Computed values

Compound; Symmetry; Theory; Formation energy [eV per atom]; experimental value
Lu₂O₅Ti; Cmcm, orthorhombic; r2SCAN+rVV10; -3.68; -
Cs2Mo3O10; C2/c; r2SCANh; -2.19; formation enthalpy -3075 kJ/mol (monoclinic, powder, 298.15 K, solution calorimetry)
rock-salt cadmium(II) sulfide; Fm-3m, cubic; hybrid DFT (HSE06); -0.64; CdS (α (hexagonal), P63mc): formation enthalpy -162 kJ/mol, or -0.84 eV/atom (298 K)
α-V2O5; Pmmn; r2SCAN+U; -2.29; formation enthalpy -373 kcal/mol, or -2.31 eV/atom (298 K)
bismuth(III) azide; P-1, triclinic; DFT (r2SCAN); 0.59; -
CaCrLaO₆Ti; Cm, monoclinic; DFT (r2SCAN); -3.33; -
half-Heusler AlLiSi; -; DFT (r2SCAN); -0.25; -
Mg₅Sn₂; P4₂/mnm, tetragonal; r2SCAN+rVV10; -0.06; -
Ga3AlP4; I-42m; r2SCAN+rVV10; -0.56; -
GeV₅; P4₂/mmc, tetragonal; DFT (r2SCAN); -0.27; -
Ga2Te3; Cc; r2SCAN+rVV10; -0.38; Ga2Te3 (α, F-43m): formation enthalpy -0.495 eV/atom
Ga₂Ni₃Zr; P6₃/mmc, hexagonal; DFT (r2SCAN); -0.53; -
Li₁₁P₅Ti; Cm, monoclinic; DFT (r2SCAN); -0.83; -
HfHo₄Ir₅; P4/mmm, tetragonal; DFT (r2SCAN); -0.98; -
Na₂O₂Zn; P2₁/c, monoclinic; DFT (r2SCAN); -1.54; Na2O2Zn (phase not stated): formation enthalpy -188 kcal/mol (298 K)
BaCu₂O₂; I4₁/amd, tetragonal; r2SCAN+U; -1.57; -
LuO₄Y; Cm, monoclinic; DFT (r2SCAN); -3.21; -
AgMg₈; Cmcm, orthorhombic; DFT (r2SCAN); -0.04; -
Ba₂IrLi; R3m, rhombohedral; r2SCAN+rVV10; -0.12; -
ZnInGaTeS3; P2/m; r2SCAN+rVV10; -0.75; -
ScMoGe; P-62m; DFT (r2SCAN); -0.44; -
LiPt; P-6m2, hexagonal; r2SCAN+rVV10; -0.59; -
OTi₄; P2/c, monoclinic; DFT (r2SCAN); -1.21; -
BiNbO₆Ti; P1, triclinic; r2SCAN+rVV10; -2.68; -
Fe₈Ga₂Ge; C2/m, monoclinic; DFT (r2SCAN); -0.07; -
BaGaK; P-3m1, trigonal; DFT (PBEsol); -0.26; -
CdN₂Si; Pna2₁, orthorhombic; r2SCAN+rVV10; -0.79; -
Pd₂Zn; I4/mmm, tetragonal; DFT (r2SCAN); -0.46; -
Ni₄P₂Ti; P4₂/mnm, tetragonal; DFT (r2SCAN); -0.72; -
Ag₂BeS₄Sn; I-42m, tetragonal; DFT (r2SCAN); -0.51; -
titanium(III) oxyfluoride; Pmmn, orthorhombic; rev-vdW-DF2; -3.18; -
Ag5Sn3; Cmcm; DFT (r2SCAN); 0.12; -